When ordered InGa0.5Al0.5O3 (space group P-6m2) (pressurized to 6 GPa) is calculated with DFT (PBE) (remark: without LO-TO splitting), the top optical phonon is 731 cm-1.

We ran DFT (PBEsol) on Ta3NbCN3 (space group Cm) and found that its energy of formation is -0.67 eV/atom.

When Ni3Cu3Sn2 (space group Amm2) (-2.4% biaxial strain in the (100) plane) is calculated with RPBE, the density of states within about 0.2 eV of the Fermi level is 0.548 states/eV per atom.

When ScNbH2 (space group Pmmm) (+2.4% uniaxial strain along [100]) is calculated with DFT (PBE), the volume is 11.8 Å³/atom.

When beta-PtO2 is calculated with DFT (PBE), the lowest optical phonon at the zone centre (negative if imaginary) is 170.0 cm⁻¹.

When SiO2 (space group C2) ((001) in-plane biaxial strain of -1%) is calculated with HSE06@PBE, the calculated band gap is 7.53 eV. Measurements on unstrained SiO2 (phase not stated) find a band gap of 9.0 eV (indirect).

We ran r2SCAN meta-GGA on AlCl3 (space group C2/m) (pressurized to 4 GPa) and found that its calculated smallest direct gap is 5.634 eV.

When a sheet of MoSeTe is calculated with optB88-vdW (remark: doubtful: it includes the strain energy of another functional's geometry), the energy of formation is -0.10 eV/atom.

When rosiaite-type PbSb2O6 ((11-20) in-plane biaxial strain of +1%) is calculated with DFT (PBE), the calculated smallest direct gap is 2.435 eV.

When Ti5Fe4Sb4 (space group R3m) is calculated with DFT (PBE), the energy of formation is -0.38 eV/atom.

When BeTe (space group F-43m) is calculated with DFT (PBE), the shear modulus (Hill average) is 40.71 GPa, the Young's modulus (Hill average) is 98.60 GPa, the elastic constant C11 is 97.38 GPa, the elastic constant C12 is 36.61 GPa and the elastic constant C44 is 49.51 GPa. Measurements on BeTe (F-43m) find a C11 of 89 GPa (film, Raman frequencies of folded acoustic phonons).

We ran DFT (PBE) on bcc Cr (remark: doubtful) and found that its lattice constant a is 2.850 Å, its density is 7.461 g/cm³ and its mean distance to the nearest neighbour is 2.468 Å. In experiments on it, a = 2.88 Å (bulk) and the density is 7.19 g/cm³ (at STP).

We ran WC on a 2D sheet of SnIn2Te4 and found that its density of states within about 0.2 eV of the Fermi level is 0.256 states/eV per atom.

When GaAlS3 (space group Cc) ((001) in-plane biaxial strain of -1.5%) is calculated with PBE0@PBE, the calculated band gap is 4.11 eV.

We ran PBEsol+D3(BJ) on LiGa (space group Fd-3m) and found that its calculated band gap is 0.00 eV.

When NaLaTi2O6 (space group Amm2) is calculated with DFT (PBE) (remark: doubtful), the hole mass (harmonic mean over directions) is 1.349 m_e.

We ran PET-OMat-S+D3(BJ) (machine-learned potential) on CuGa5S8 (space group P-42m) and found that its shear modulus (Hill average) is 33.28 GPa, its Young's modulus (Hill average) is 81.96 GPa, its elastic constant C11 is 81.39 GPa, its elastic constant C12 is 45.25 GPa, its elastic constant C13 is 33.32 GPa and its elastic constant C33 is 74.01 GPa.

We ran DFT (PBE) on wurtzite AlN (space group P6_3mc) (remark: without LO-TO splitting) and found that its top optical phonon is 705 cm-1. Measurements on AlN (F-43m) find a highest zone-centre phonon of 646 cm⁻¹ (film, infrared spectroscopic ellipsometry).

When Ta2VC3 (space group P-6) is calculated with PET-OMat-S (machine-learned potential), the lowest optical phonon at the zone centre (negative if imaginary) is 111.5 cm⁻¹.

When ZnPbO2 (space group P4mm) (-1% uniaxial deformation along [100]) is calculated with DFT-LDA, the volume is 15.6 Å³/atom.

When ordered Mg0.2Zn0.8O (space group R3m) is calculated with MACE-MPA-0 (machine-learned potential), the energy of formation is -1.80 eV/atom.

When Ge4C (space group I-4m2) is calculated with DFT (PBEsol) (remark: without LO-TO splitting), the top optical phonon is 542 cm-1.

We ran vdW-DF-C09 on fcc Al and found that its elastic constant C44 is 37.72 GPa. When it is measured, the C44 is 28.5 GPa (single crystal, 293 K, ultrasonic).

When ordered In0.5Ga0.5P0.75As0.25 (space group R3m) is calculated with r2SCAN meta-GGA, the lattice constant a is 4.046 Å, the lattice constant c is 39.93 Å, the density is 4.724 g/cm³, the mean distance to the nearest neighbour is 2.453 Å, the shortest distance from Ga to its first shell of neighbours is 2.367 Å and the longest distance from Ga to its first shell of neighbours is 2.445 Å.